Computed values

Al<sub>2</sub>CoCu (Fm-3m, No. 225)
functional: GGA-PBE
remark: without LO-TO splitting
top zone-centre optical mode: 316 cm^-1

dipotassium peroxide (KO) (P6<sub>3</sub>/mmc, No. 194)
functional: PET-OMAD-S (machine-learned potential)
remark: without LO-TO splitting
top zone-centre optical mode: 809 cm^-1
observed: KO (Cmce): highest zone-centre phonon = 762 cm⁻¹ (powder, Raman)

B1 barium sulphide, at 1.5 GPa
functional: PET-OMAD-S (machine-learned potential)
remark: without LO-TO splitting
top zone-centre optical mode: 155 cm^-1
observed: BaS (Fm-3m) at ambient pressure: highest zone-centre phonon = 150 cm⁻¹ (infrared reflection TO mode)

L10 AuCu, +0.5% biaxial strain in the (001) plane
functional: EAM (force field)
remark: without LO-TO splitting
top zone-centre optical mode: 197 cm^-1

AlB2-type VB2 (P6/mmm)
functional: PET-OMAD-S (machine-learned potential)
remark: without LO-TO splitting
top zone-centre optical mode: 932 cm^-1

Föppl-structure dilithium peroxide
functional: GGA-PBEsol
remark: without LO-TO splitting
top zone-centre optical mode: 827 cm^-1
observed: highest zone-centre phonon = 788 cm⁻¹ (powder, Raman)

B2 cobalt monoaluminide, at 6 GPa
functional: LDA
remark: without LO-TO splitting
top zone-centre optical mode: 364 cm^-1

TaNb2C3 (P-3m1)
functional: PET-MAD-S 1.6 (machine-learned potential)
remark: without LO-TO splitting
top zone-centre optical mode: 564 cm^-1

Ge<sub>3</sub>Na (Pm-3m, No. 221)
functional: PET-OMAD-S (machine-learned potential)
remark: without LO-TO splitting
top zone-centre optical mode: 235 cm^-1

AlB2-type scandium diboride, -0.8% biaxial strain in the (10-10) plane
functional: GGA-PBEsol
remark: without LO-TO splitting
top zone-centre optical mode: 793 cm^-1

L12 Ni3Ge (Pm-3m), at 4 GPa
functional: GGA-PBEsol
remark: without LO-TO splitting
top zone-centre optical mode: 310 cm^-1

silver bismuth disulfide (AgBiS<sub>2</sub>) (R-3m, No. 166)
functional: GGA-PBEsol
remark: without LO-TO splitting
top zone-centre optical mode: 251 cm^-1

Zr2NbCN2 (I4mm)
functional: SevenNet-l3i5 (machine-learned potential)
remark: without LO-TO splitting
top zone-centre optical mode: 567 cm^-1

NaO<sub>2</sub>Tl (R-3m, No. 166), -1% biaxial strain in the (0001) plane
functional: GGA-PBEsol
remark: without LO-TO splitting
top zone-centre optical mode: 429 cm^-1

CuPdSn<sub>2</sub> (P-3m1, No. 164)
functional: r²SCAN
remark: without LO-TO splitting
top zone-centre optical mode: 215 cm^-1

cadmium diarsenide (CdAs<sub>2</sub>) (I4<sub>1</sub>22, No. 98), at 1 GPa
functional: GGA-PBEsol
remark: without LO-TO splitting
top zone-centre optical mode: 257 cm^-1

C<sub>2</sub>MoV (P-3m1, No. 164)
functional: GGA-PBEsol
remark: without LO-TO splitting
top zone-centre optical mode: 691 cm^-1

LiBGeO4 (I-4), at 1.5 GPa
functional: GGA-PBEsol
remark: without LO-TO splitting
top zone-centre optical mode: 934 cm^-1

N<sub>2</sub>NbTa (P-6m2, No. 187)
functional: GGA-PBEsol
remark: without LO-TO splitting
top zone-centre optical mode: 617 cm^-1

antiperovskite InNSc<sub>3</sub>
functional: r²SCAN
remark: without LO-TO splitting
top zone-centre optical mode: 477 cm^-1

AlBPSb (P3m1, No. 156)
functional: GGA-PBEsol
remark: without LO-TO splitting
top zone-centre optical mode: 660 cm^-1

AlGaN<sub>2</sub> (R3m, No. 160), at 3 GPa
functional: GGA-PBEsol
remark: without LO-TO splitting
top zone-centre optical mode: 721 cm^-1

zinc-blende GeSi, -2.4% biaxial strain in the (001) plane, other dimensions held
functional: PET-OMat-S (machine-learned potential)
remark: without LO-TO splitting
top zone-centre optical mode: 419 cm^-1
observed: Si0.5Ge0.5 (diamond-type random alloy, Fd-3m): highest zone-centre phonon = 490 cm⁻¹ (film, 300 K, Raman scattering)

geikielite (MgTiO3) (R-3)
functional: GGA-PBEsol
remark: without LO-TO splitting
top zone-centre optical mode: 702 cm^-1
observed: highest zone-centre phonon = 714 cm⁻¹ (powder, 293 K, Raman spectroscopy)

anatase-type zirconium oxide
functional: LDA
remark: without LO-TO splitting
top zone-centre optical mode: 635 cm^-1
observed: ZrO2 (monoclinic, P21/c): highest zone-centre phonon = 757 cm⁻¹ (highest Raman-active mode, Raman spectroscopy)

rock-salt lanthanum monophosphide, at 4 GPa
functional: MACE-MPA-0 (machine-learned potential)
remark: without LO-TO splitting
top zone-centre optical mode: 188 cm^-1

Pb<sub>2</sub>S<sub>2</sub>SeSn (I4/mmm, No. 139)
functional: GGA-PBEsol
remark: without LO-TO splitting
top zone-centre optical mode: 167 cm^-1

RuIrCuAg (P4mm)
functional: GGA-PBEsol
remark: without LO-TO splitting
top zone-centre optical mode: 253 cm^-1

CsCl-type LaMg, +1% uniaxial strain along [001]
functional: r²SCAN
remark: without LO-TO splitting
top zone-centre optical mode: 200 cm^-1

wurtzite ZnTe (P63mc), -3.6% biaxial strain in the (0001) plane
functional: GGA-PBEsol
remark: without LO-TO splitting
top zone-centre optical mode: 198 cm^-1
observed: unstrained ZnTe (zinc blende, F-43m): highest zone-centre phonon = 177 cm⁻¹ (single crystal, 300 K, off-resonance Raman)

α-titanium (P6<sub>3</sub>/mmc, No. 194), at 15 GPa
functional: GGA-PBEsol
remark: without LO-TO splitting
top zone-centre optical mode: 259 cm^-1

C<sub>2</sub>SiTi (P-4m2, No. 115)
functional: GGA-PBEsol
remark: without LO-TO splitting
top zone-centre optical mode: 762 cm^-1